formula & symmetry & case & method & remark & result & experimental value \\
\hline
Cu$_3$AsS$_4$ & Pmn2$_1$, no. 31 & - & DFT (PBEsol) & - & computed widest gap near the Fermi level 0.998 eV; computed gap between filled and empty levels 0.000 eV & band gap = 1.24 eV \\
Al$_4$Ga$_3$InN$_8$ & Pm, no. 6 & - & HSE06@PBE & - & computed widest gap near the Fermi level 3.463 eV; computed gap between filled and empty levels 3.463 eV & - \\
AlInSb$_2$ & P3m1, no. 156 & - & optB88-vdW & - & computed widest gap near the Fermi level 0.335 eV; computed gap between filled and empty levels 0.335 eV & - \\
Al$_2$S$_3$ & R-3c, no. 167 & point defect V$_\text{Al}$ (q = 0), 30-atom supercell & r2SCAN0 & doubtful: the moment doesn't fit the electron count, so bands are partly filled on this k-mesh & computed widest gap near the Fermi level 2.825 eV; computed gap between filled and empty levels 0.000 eV; net spin moment of the cell 2 μB; largest spin moment on one atom 0.299 μB & undoped Al2S3 (α, P61): band gap = 4.1 eV (300 K) \\
ilmenite-type NbLiO$_3$ & R-3, no. 148 & point defect Nb$_\text{Li}$ (q = 0), 40-atom supercell & DFT (PBEsol) & - & computed widest gap near the Fermi level 2.750 eV; computed gap between filled and empty levels 0.000 eV & undoped NbLiO3 (trigonal, R3c): band gap = 4.2 eV (single crystal) \\
ZnN$_4$H$_8$Br$_2$ & C2/m, no. 12 & point defect Si$_\text{N}$, sublattice concentration 1/8 & DFT (r2SCAN) & - & computed widest gap near the Fermi level 2.211 eV; computed gap between filled and empty levels 1.112 eV & - \\
SnTiS$_4$ & P-3m1, no. 164 & -1.2% biaxial strain in the (0001) plane & hybrid DFT (HSE06) & - & computed widest gap near the Fermi level 0.976 eV; computed gap between filled and empty levels 0.976 eV & - \\
Hf$_2$GeSiO$_8$ & I-4, no. 82 & point defect Nb$_\text{Hf}$ (site 1 of 2), sublattice concentration 1/4 & revPBE & - & computed widest gap near the Fermi level 2.902 eV; computed gap between filled and empty levels 0.824 eV & - \\
SnHf$_4$GeSi$_2$O$_{16}$ & P-4m2, no. 115 & point defect Sn$_\text{Hf}$ (q = 0) (site 3 of 3), 24-atom supercell & HSE06@PBE & - & computed widest gap near the Fermi level 4.381 eV; computed gap between filled and empty levels 4.381 eV & - \\
Ga$_3$InAs$_4$ & Amm2, no. 38 & point defect V$_\text{As}$ (q = 0) (next to 4 Ga), 32-atom supercell & DFT (r2SCAN) & - & computed widest gap near the Fermi level 0.354 eV; computed gap between filled and empty levels 0.000 eV & In0.25Ga0.75As (alloy, F-43m): band gap = 1.18 eV (film, strained on GaAs, optical measurement) \\
Al$_3$As$_2$Sb & P3m1, no. 156 & - & hybrid DFT (HSE06) & - & computed widest gap near the Fermi level 1.109 eV; computed gap between filled and empty levels 1.109 eV & - \\
NaLiClBr & R3m, no. 160 & point defect Te$_\text{Br}$, -1.5% biaxial strain in the (0001) plane, 1/7 doping & hybrid DFT (HSE06) & - & computed widest gap near the Fermi level 3.606 eV; computed gap between filled and empty levels 0.000 eV; net spin moment of the cell 1 μB; largest spin moment on one atom 0.439 μB & - \\
Li$_5$SbO$_5$ & C2/m, no. 12 & - & HSE06@PBE & - & computed widest gap near the Fermi level 4.580 eV; computed gap between filled and empty levels 4.580 eV & - \\
SrF$_2$ & I4/mmm, no. 139 & -2.25% biaxial strain in the (001) plane & PBE0@PBE & - & computed widest gap near the Fermi level 10.01 eV; computed gap between filled and empty levels 10.01 eV & - \\
Zr2GeSiO8 & I-4 & neutral O interstitial, 24-atom cell & PBE0@PBE & - & computed widest gap near the Fermi level 6.844 eV; computed gap between filled and empty levels 6.844 eV & - \\
rock-salt CsF & Fm-3m & Rb substituting for Cs, 1 in 16 & DFT (r2SCAN) & - & computed widest gap near the Fermi level 6.098 eV; computed gap between filled and empty levels 6.098 eV & undoped CsF (Fm-3m): band gap = 10.0 eV \\